With PET-OMAD-S (machine-learned potential), we obtain for Sn5Se3Te2 (C2/m) an average volume per atom of 28.1 A^3/atom.
Calculations on B2AsSb (R3m) with BEEF-vdW yield an average volume per atom of 16.3 A^3/atom.
With LDA, we obtain for Ag2PtPd5 (P2/m) (remark: doubtful: it includes the strain energy of another functional's geometry) an E_mix (ref. Pt3Ag and Pd3Ag, both R-3m) of -13.62 meV/atom.
With GAM, we obtain for Ga2In2BAs5 (I-4m2) a lowest zone-centre optic mode frequency (negative when imaginary) of 42.98 cm⁻¹.
Calculations on AuCa2O2Cl (R-3m) with PBEsol yield a low-frequency dielectric constant of 9.1.
Calculations on CdMgSi2P4 (I-4) with HSE06 yield a lattice constant a of 5.699 Å, a c of 10.35 Å, a density ρ of 3.129 g/cm3, a mean nearest-neighbor separation of 2.328 Å, a distance from phosphorus to the closest atom in its first coordination shell of 2.252 Å and a maximum first-shell bond length around phosphorus of 2.574 Å.
Calculations on InIrFeHf (F-43m) ((110)-plane biaxial strain: +2.4%, cell clamped out of plane) with r2SCAN yield a mean nearest-neighbor separation of 2.766 Å, a distance from iron to the closest atom in its first coordination shell of 2.764 Å and a maximum first-shell bond length around iron of 2.817 Å.
With PBEsol, we obtain for TaSiC2 (P63mc) (remark: without LO-TO splitting) a maximum zone-center phonon frequency (no LO-TO splitting) of 730 cm⁻¹.
Calculations on SnO2 (Pbca) with PET-OMat-S (machine-learned potential) yield an average volume per atom of 13.2 A^3/atom. Experiment gives SnO2 (P42/mnm) a volume of 11.97 Å³/atom (diffraction).
Calculations on NaYIn2Br6 (R3) with HSE06 yield a calculated lowest direct band-gap energy E_dir of 4.230 eV.
Calculations on AuSc2Ga (Fm-3m) with PBEsol (remark: doubtful) yield a mean Fermi velocity ⟨v_F⟩ of 3.067 10⁵ m/s.
With WC, we obtain for CdZn3Au4La2 (C222) an average DOS within approximately ±0.4 eV of the Fermi level of 0.538 states/eV per atom.
Calculations on Na3TeO3F3 (R3) with PBEsol yield a low-frequency dielectric constant of 6.3.
With PBEsol, we obtain for Ba2CuAl2 (R-3m) an average DOS within approximately ±0.2 eV of the Fermi level of 0.884 states/eV per atom, an elastic stiffness constant C11 of 71.96 GPa, an elastic stiffness constant C12 of 19.76 GPa, an elastic stiffness constant C13 of 2.22 GPa, an elastic stiffness constant C33 of 29.96 GPa and an elastic stiffness constant C44 of -6.53 GPa.
Calculations on Si3C (P3m1) (pressurized to 9 GPa) with GFN1-xTB (tight binding) yield an average DOS within approximately ±0.4 eV of the Fermi level of 0.361 states/eV per atom.
Calculations on VTaSi2Sb2 (P4mm) with PBEsol yield a lowest zone-centre optic mode frequency (negative when imaginary) of 112.5 cm⁻¹.